crystal, symmetry, system, method, result, measured
zinc diazide, "P21/c, no. 14", Ge(N), "the study of a defect (r2SCAN+rVV10, along one configuration coordinate)", defect luminescence FWHM at 300 K 0.60 eV; HR factor of the defect 15.6, -
O7Pb3Ti2, "I4/mmm, no. 139", -, "HSE06 with spin-orbit coupling where it matters, over all directions", average electron effective mass 0.71 m0, -
InSe3Si, "P-31m, no. 162", -, vdW-DF3-opt2, mean atomic volume 25 Å³ per atom, -
C2Cs2Pt, "P-3m1, no. 164", -, r2SCAN, elongation of the crystal's equilibrium form 4.16; ECS flatness 1; area fraction of the dominant facet family in the Wulff shape 85 %; surface energy weighted by Wulff facet area fractions 0.307 J m-2; 5 nm particle formation energy -0.086 eV/atom; sphericity (Wulff construction) 0.74, -
NNb3Zn3, "Fd-3m, no. 227", (111)-oriented surface, r2SCAN+rVV10, surface energy γ 2.4 J m-2, -
monoclinic aluminum orthoniobate, -, Cr(Al), "r2SCAN, against HSE06's band edges", donor level below the CBM 3.02 eV; depth of the defect's deepest level from the nearer band edge 2.10 eV, -
Co2Ga3Sc, "P6/mmm, no. 191", -, PBEsol, shear modulus μ 61 GPa; E 161 GPa, -
Li2S3Te, "P21/c, no. 14", -, HSE06, calculated bandgap energy 1.6 eV, "optical gap 1.95 eV (at an unstated temperature, from the optical absorption spectrum)"
L12 NbZn3, -, (111)-oriented surface, r2SCAN+rVV10, surface energy γ 2.3 J m-2, -
BaLa2Te4, "I-42d, no. 122", -, G0W0 with spin-orbit coupling, calculated bandgap energy 2.0 eV, -
Fe5Ni7, "C2/m, no. 12", -, r2SCAN, ΔEf -0.1 eV/atom, -
Hf2In, I4/mcm, -, r2SCAN, magnetic moment per atom 0.0 μ_B/atom, -
CaPt4Si2, Pnma, -, r2SCAN, ΔEf -0.8 eV/atom, -
BaSnTeO6, P312, (0001) surface, r2SCAN, VBM depth below vacuum 4.5 eV, -
Li3Ni5O10, "P1, no. 1", -, r2SCAN+U+rVV10, shear modulus μ 67 GPa; E 167 GPa, -
Ge2O7Sn2, "C2, no. 5", -, r2SCAN, incompressibility 96 GPa, -